Simulation summary

optB88-vdW predicts that MoS$_2$ [P$\bar{3}$m1] (cell parameters taken from MoSe$_2$) has a calculated band gap of 0.00 eV.

rev-vdW-DF2 gives PbS [Cmcm] a harmonic mean of the directional hole effective masses of 0.204 m_0. As measured, PbS (Fm-3m) has a hole mass of 0.1 m_e.

rSCAN predicts that an ultrathin sheet of SnS$_2$ (in-plane ε$_{xx}$ = ε$_{yy}$ = +1.5%) has a calculated band gap of 2.00 eV.

PET-OMat-S (machine-learned potential) gives MoCr$_2$Sn$_6$ [C222] (remark: not the ground state) an E$_{form}$ of 0.32 eV atom⁻¹.

DFT (PBE) gives Pd$_4$GeSi [P$\bar{6}$m2] (under 4.5 GPa pressure) a calculated band gap of 0.00 eV.

SevenNet-l3i5 (machine-learned potential) gives ScGaN2 [R-3m] (-1.5% uniaxial strain along [11-20]) a volume per atom of 10.7 Å^3/atom.

DFT-LDA predicts that Al$_3$AsBi$_2$ [P3m1] has a volume per atom of 27.8 Å^3/atom.

DFT (PBEsol) gives Ba2MnFeO6 [P4/mmm] (-0.8% uniaxial strain along [100]) a volume per atom of 11.8 Å^3/atom.

DFT (PBEsol) gives Ge$_2$Sb$_2$Se$_2$Te$_3$ [Cm] a shortest Se nearest-neighbour distance of 2.530 Å and a longest Se–neighbour distance in the first coordination sphere of 3.244 Å.

PET-OMAD-S (machine-learned potential) predicts that ScAg$_2$ [I4/mmm] (remark: without LO-TO splitting) has a maximum zone-center phonon frequency (no LO-TO splitting) of 223 cm-1.

mBJ gives Sn$_2$Sb$_2$SeTe$_4$ [Cm] a calculated band gap of 0.00 eV.

DFT (PBE) gives SnMgGe2N4 [Cm] (+1.2% biaxial strain in the (001) plane) (remark: doubtful: the k-points may have missed a band edge, or a crossing of bands) an electron effective mass of 0.56 m_0.

DFT (PBEsol) gives an ultrathin sheet of HfSSe a harmonic mean of the directional hole effective masses of 0.179 m_0.

PET-OMat-S (machine-learned potential) gives Ge$_3$Sb$_4$ [P6$_3$/m] a lowest optical phonon frequency at Γ (imaginary shown as negative) of 20.77 cm-1.

DFT (PBEsol) gives GaNbO$_4$ [Pmc2$_1$] a bulk modulus B of 27 GPa.

r2SCAN meta-GGA predicts that antifluorite Mg$_2$Ge has a bulk modulus B of 56 GPa. Experimentally, Mg2Ge (Fm-3m) has a bulk modulus of 54.6 GPa (single crystal, from measured single-crystal elastic constants).